Simulation summary

According to BEEF-vdW, WFeCoSi (space group F-43m, cubic) (in the NbFeCoSi lattice) (remark: without LO-TO splitting) has a highest optical phonon frequency at Γ of 270 cm⁻¹.
According to SevenNet-l3i5 (machine-learned potential), LaPdAuZn (space group R3m) (on the lattice of LaPdCuZn) (remark: without LO-TO splitting) has a highest optical phonon frequency at Γ of 209 cm⁻¹.
At the r²SCAN level, Zr3PdZn2 (space group P4/mmm) (remark: without LO-TO splitting) shows a highest optical phonon frequency at Γ of 190 cm⁻¹.
At the MACE-MPA-0 (machine-learned potential) level, LuOH (space group R-3m, rhombohedral) (remark: without LO-TO splitting) shows a highest optical phonon frequency at Γ of 1192 cm⁻¹.
At the GAM level, MgHg2ZnSe4 (space group R3m, rhombohedral) (remark: without LO-TO splitting) shows a highest optical phonon frequency at Γ of 270 cm⁻¹.
At the r²SCAN level, A15 Nb3Rh (ε_biax = +2% in the (111) plane, all other strains zero) (remark: without LO-TO splitting) shows a highest optical phonon frequency at Γ of 291 cm⁻¹.
At the r²SCAN level, alpha-diplatinum silicide (+2% [001] uniaxial strain, lateral dimensions fixed) (remark: without LO-TO splitting) shows a highest optical phonon frequency at Γ of 317 cm⁻¹.
According to r²SCAN, MgZn2In2O6 (space group R3m, rhombohedral) (-1% isotropic strain within the (11-20) plane) (remark: without LO-TO splitting) has a highest optical phonon frequency at Γ of 716 cm⁻¹.
At the WC level, CuIn2PS2 (space group I-4m2, tetragonal) (remark: without LO-TO splitting) shows a highest optical phonon frequency at Γ of 329 cm⁻¹.
At the DFT-LDA level, chalcopyrite cadmium germanium diarsenide (space group I-42d, tetragonal) (shear strain of +3.6% between the [001] and [110] directions) (remark: without LO-TO splitting) shows a highest optical phonon frequency at Γ of 269 cm⁻¹. In the lab, unstrained CdGeAs2 (I-42d) shows a highest zone-centre phonon of 273.7 cm⁻¹ (room-temperature micro-Raman).
According to r²SCAN, Zn7S4TeSe2 (space group Cm, monoclinic) (remark: without LO-TO splitting) has a highest optical phonon frequency at Γ of 326 cm⁻¹.
At the SOGGA level, YInTe2 (space group R-3m, rhombohedral) (remark: without LO-TO splitting) shows a highest optical phonon frequency at Γ of 185 cm⁻¹.